Simulation summary

In experiments on ZnS (P63mc), the C33 is 140.8 GPa, the C44 is 28 GPa (single crystal, ultrasonic) and the Poisson's ratio is 0.31 (single crystal). In experiments on ZnS (cubic, F-43m), the Debye temperature is 315 K (300 K). In experiments on ZnS (sphalerite, F-43m), the longitudinal speed of sound is 5.31 km/s and the transverse speed of sound is 2.56 km/s.
Q: What does HISS give for wurtzite zinc sulfide?
A: The elastic constant C$_{33}$ is 156.9 GPa, the elastic constant C$_{44}$ is 31.58 GPa, the ν$_H$ is 0.301, the longitudinal wave velocity of the polycrystalline aggregate is 5.638 km/s, the transverse wave speed c$_T$ in a polycrystalline solid is 3.005 km/s and the Debye temperature from elastic constants is 370.8 K.

Q: What does GGA-PBEsol give for ZrSnS2Te2 (space group Cc)?
A: The mass density is 5.276 g/cm^3, the mean NN distance is 2.651 Å, the unit cell dimension a is 10.63 Å, the length of lattice vector b is 11.37 Å, the c-axis lattice parameter is 7.536 Å and the conventional unit cell angle β is 133.0 °.

Q: What does r²SCAN give for the Mo-W-Ir-Co compound MoWIrCo (space group P4/mmm, No. 123) (1:1 superlattice)?
A: The mass density is 15.83 g/cm^3, the mean NN distance is 2.692 Å, the unit cell dimension a is 3.807 Å, the c-axis lattice parameter is 7.684 Å, the average distance from Mo to its 12 nearest neighbors is 2.704 Å and the average distance from W to its 12 nearest neighbors is 2.696 Å.

Task: estimate the SCAN+rVV10 result for Hf4MnFeIr2 (space group P4/mmm) (1 + 1 superlattice) (remark: doubtful: it includes the strain energy of another functional's geometry).
Answer: E$_{form}$ -0.8 eV/atom

Task: estimate the GGA-PBEsol result for iron nickel germanide (FeNiGe$_2$) (space group P6/mmm, No. 191) (2:2 superlattice).
Answer: mass density 7.825 g/cm^3, mean NN distance 2.433 Å, unit cell dimension a 4.935 Å, c-axis lattice parameter 15.68 Å, average distance from Fe to its 10 nearest neighbors 2.459 Å and average distance from Ni to its 10 nearest neighbors 2.455 Å

Task: estimate the GGA-PBEsol result for the Hf-Ti-In compound Hf$_2$Ti$_2$In (space group Pmmm, No. 47) (1:1 superlattice).
Answer: cell volume per atom 20 Å³ per atom

Q: What does r²SCAN give for the Ti-Ru-Bi compound Ti$_2$Ru$_3$Bi$_2$ (space group R3m, No. 160) (remark: doubtful)?
A: The conduction-band effective mass is 0.79 m_e.

Task: estimate the GGA-PBEsol result for lithium lutetium palladium silicide (LiLuPdSi) (space group F-43m, No. 216).
Answer: directionally averaged hole effective mass (harmonic mean) 0.257 m_e, G$_H$ 50.18 GPa, Young's modulus E in the Hill approximation 130.8 GPa, elastic constant C$_{11}$ 152.5 GPa, elastic constant C$_{12}$ 89.51 GPa and elastic constant C$_{44}$ 68.54 GPa

Q: What does revTPSS give for the Mg-Ir-Sn compound MgIr$_2$Sn$_2$ (space group Pmmn, No. 59)?
A: The calculated band gap is 0.0 eV.

Q: What does GAM give for Hf6GeBi2 (space group P-6) (remark: doubtful: it relaxed to a cell whose proportions differ from the given one's by over 8%)?
A: The density of states within about 0.4 eV of the Fermi energy is 0.698 states/eV per atom.

Task: estimate the HSE result for lithium barium copper oxide (LiBa$_2$CuO$_4$) (space group P4/mmm, No. 123) (remark: doubtful: two programs disagree under PBEsol).
Answer: calculated band gap 1.9 eV

Task: estimate the HSE result for Y$_3$PSb$_2$ (space group I4/mmm, No. 139).
Answer: density of states within about 0.4 eV of the Fermi energy 0.096 states/eV per atom

Q: What does PBEsol+DMFT give for the Sc-Co-Al-Ga compound ScCo$_2$AlGa (space group Cmmm, No. 65) (1:1 superlattice)?
A: The largest lasting magnetic moment of any d shell in the paramagnetic regime is 0.121 μ_B, the largest instantaneous d-shell moment m$_{inst}$ is 1.387 μ_B and the quasi-particle mass in units of the bare band mass is 1.241.

Task: estimate the HSE result for SrPbH$_2$O$_2$ClBr (space group P3m1, No. 156) (1:1 superlattice).
Answer: E$_{onset}$ (α = 10 μm⁻¹) 5.192 eV, reflectance at 589 nm 9.544 %, n at 589 nm 1.894, optical extinction coefficient at a wavelength of 589 nm 0.000, n at 193 nm 1.935 and optical extinction coefficient at a wavelength of 193 nm 1.071

Task: estimate the SevenNet-l3i5 (machine-learned potential) result for the V-Pt compound VPt (space group P4/mmm, No. 123).
Answer: E$_{form}$ -0.6 eV/atom

Q: What does GGA-PBEsol give for KRbGd2Se2S2 (space group P2/m) (1 + 1 superlattice)?
A: The mass density is 4.893 g/cm^3, the mean NN distance is 2.916 Å, the unit cell dimension a is 7.152 Å, the length of lattice vector b is 4.134 Å, the c-axis lattice parameter is 7.930 Å and the conventional unit cell angle β is 106.9 °.

Task: estimate the r2SCAN+SOC result for ordered NbMo$_{2.5}$W$_{2.5}$ (space group P2/m, No. 10) (1:1 superlattice) (remark: doubtful: it includes the strain energy of another functional's geometry).
Answer: E$_{form}$ 0.0 eV/atom

Task: estimate the PET-OMAD-S (machine-learned potential) result for IrGaSi (space group P2/m) (1 + 1 superlattice).
Answer: G$_H$ 78.88 GPa, Young's modulus E in the Hill approximation 204.9 GPa, ν$_H$ 0.298, longitudinal wave velocity of the polycrystalline aggregate 5.003 km/s, transverse wave speed c$_T$ in a polycrystalline solid 2.681 km/s and Debye temperature from elastic constants 364.5 K

Q: What does PET-OMAD-S (machine-learned potential) give for Hf3Zr3CN (space group P312) (2 + 2 superlattice)?
A: The K$_0$ is 127 GPa.

Task: estimate the r²SCAN result for lithium gold phosphide (LiAuP$_2$) (space group Cc, No. 9).
Answer: conduction-band effective mass 0.40 m_e

Task: estimate the GGA-PBEsol result for the Ca-Co-Sn compound CaCoSn (space group P4/nmm, No. 129).
Answer: mass density 5.592 g/cm^3, mean NN distance 2.706 Å, unit cell dimension a 4.369 Å, c-axis lattice parameter 6.775 Å and average distance from Sn to its 4 nearest neighbors 2.548 Å

Task: estimate the MACE-MPA-0 (machine-learned potential) result for palladium platinum silicide (PdPtSi) (space group P4/nmm, No. 129).
Answer: G$_H$ 27.80 GPa, Young's modulus E in the Hill approximation 79.34 GPa, elastic constant C$_{11}$ 210.0 GPa, elastic constant C$_{12}$ 163.1 GPa, elastic constant C$_{13}$ 146.0 GPa and elastic constant C$_{33}$ 317.8 GPa

Task: estimate the r²SCAN result for SrY2Se4 (space group P2/m).
Answer: cell volume per atom 30 Å³ per atom

Q: What does r2SCAN+rVV10 give for ordered Sn$_{0.5}$Ge$_{0.5}$S (space group Pmc2$_1$, No. 26) (1:1 superlattice)?
A: The average distance from Ge to its 3 nearest neighbors is 2.437 Å.

Task: estimate the PET-MAD-S 1.6 (machine-learned potential) result for zirconium tin oxide (ZrSnO$_4$) (space group P-4m2, No. 115) (1:1 superlattice).
Answer: cell volume per atom 11 Å³ per atom

Q: What does r2SCAN+SOC give for Ti3SnN (space group Cmcm)?
A: The density of states within about 0.4 eV of the Fermi energy is 0.594 states/eV per atom.

Task: estimate the DFT-LDA result for potassium silver bromide (KAgBr$_2$) (space group P4/mmm, No. 123) (1:1 superlattice).
Answer: cell volume per atom 27 Å³ per atom

Q: What does HSE give for CrMnAs2 (space group Pmn21) (remark: doubtful: it relaxed to a cell whose proportions differ from the given one's by over 8%)?
A: The cell volume per atom is 18 Å³ per atom.

Task: estimate the PET-OMat-S (machine-learned potential) result for LaAg2AlIn (space group I4mm) (1 + 1 superlattice).
Answer: Debye temperature from elastic constants 185.5 K

Q: What does vdW-DF give for ordered Hf$_{0.5}$Zr$_{0.5}$I$_2$Cl (space group C2, No. 5) (1:1 superlattice) (remark: doubtful: it includes the strain energy of another functional's geometry)?
A: The E$_{form}$ is -1.5 eV/atom.

Q: What does r2SCAN+D3(BJ)-ATM give for the Pd-Pt-Cu compound Pd$_3$Pt$_3$Cu$_4$ (space group P2/m, No. 10) (1:1 superlattice)?
A: The E$_{form}$ is -0.1 eV/atom.

Experiment gives CaO (Fm-3m) a volume of 13.97 Å³/atom (293 K, diffraction).
Task: estimate the SevenNet-0 (machine-learned potential) result for calcium oxide.
Answer: cell volume per atom 14 Å³ per atom